AlBN2 (space group #31) by PET-OMAD-S (machine-learned potential) -> volume 8.0 Å3/atom
YAgCuIn (space group #216) by PET-MAD-S 1.6 (machine-learned potential) -> polycrystalline longitudinal sound velocity 3.729 km s⁻¹, vt (polycrystal) 1.778 km s⁻¹, θD from the mean sound velocity 220.6 K
TiPtNiZn (space group #119) by LAK (remark: doubtful: the average over energy may be far from the value at the Fermi level itself, and can even change the other way) -> electronic density of states near the Fermi level (within about 0.2 eV) 0.353 states/eV per atom
L10 PdZn by LDA (VWN) -> computed band-gap energy 0.00 eV
MgCd2Be2Te5 (space group #119) by r2SCAN+SOC -> computed min. direct gap 1.864 eV
Ag3PS4 (space group Pmn21) by HSE06 -> unit-cell edge length a 7.753 angstrom, unit cell dimension b 6.882 angstrom, c-axis length 6.595 angstrom, crystallographic density Dx 4.557 g/cm3, mean nearest-neighbour distance 2.239 angstrom, distance from phosphorus to the closest atom in its first coordination shell 2.045 angstrom; vs experiment: a = 7.638, b = 6.853, c = 6.498 Å (single crystal, 296 K, single-crystal XRD, on the paper's own axes)
HgMg3S4 (space group R3m) by PBEsol -> CBM effective mass 0.18 m0
BaCaZnBi2 (space group #36) by vdW-DF3-opt2 -> computed band-gap energy 0.00 eV